Simulation summary

DFT (r2SCAN) gives Cu<sub>4</sub>GeSe<sub>4</sub> in R3m, #160 a mean atomic volume of 20 A^3/atom.

r2SCAN+U predicts that Sr7Cu24PtO32 in Cmm2 has a mean atomic volume of 13 A^3/atom.

DFT (r2SCAN) gives NaBaAgSiO4 in I-4 a mean atomic volume of 14 A^3/atom.

DFT (r2SCAN) gives La8AuTa7O32 in P1 a mean atomic volume of 14 A^3/atom.

DFT (r2SCAN) gives HfPd<sub>5</sub>Tl<sub>2</sub> in I4/mmm, #139 a mean atomic volume of 19 A^3/atom.

DFT (r2SCAN) gives Hf<sub>3</sub>V<sub>6</sub>C<sub>8</sub> in P-31m, #162 (spin-unpolarized) a mean atomic volume of 11 A^3/atom.

DFT (r2SCAN) predicts that ScNb<sub>2</sub>Tc<sub>2</sub> in R-3m, #166 has a mean atomic volume of 17 A^3/atom.

DFT (r2SCAN) gives Zr<sub>5</sub>Pd<sub>5</sub>Cu<sub>2</sub>Au<sub>8</sub> in P2/c, #13 a mean atomic volume of 17 A^3/atom.

hybrid DFT (HSE06) predicts that Al7TiV7BO28 in P1 has a mean atomic volume of 11 A^3/atom.

DFT (r2SCAN) gives Sr<sub>2</sub>InPaO<sub>6</sub> in P2<sub>1</sub>/c, #14 a mean atomic volume of 15 A^3/atom.

DFT (r2SCAN) predicts that BaThP<sub>2</sub> in R-3m, #166 has a mean atomic volume of 30 A^3/atom.

DFT (r2SCAN) predicts that La<sub>4</sub>Ti<sub>3</sub>O<sub>12</sub> in P-3, #147 has a mean atomic volume of 13 A^3/atom. When La4Ti3O12 (R-3) is measured, the volume is 12.33 Å³/atom (diffraction).

r2SCANh predicts that PdPtTi<sub>4</sub>Sn<sub>14</sub>O<sub>40</sub> in P-1, #2 has a mean atomic volume of 12 A^3/atom.

HSE06+D3 gives AuBSe<sub>2</sub> in I-42d, #122 a mean atomic volume of 18 A^3/atom.

DFT-PBEsol gives CaPd<sub>5</sub>Te<sub>2</sub> in I4/mmm, #139 a mean atomic volume of 20 A^3/atom.

DFT (r2SCAN) gives Be2Ge2SbAs3 in C2 a mean atomic volume of 21 A^3/atom.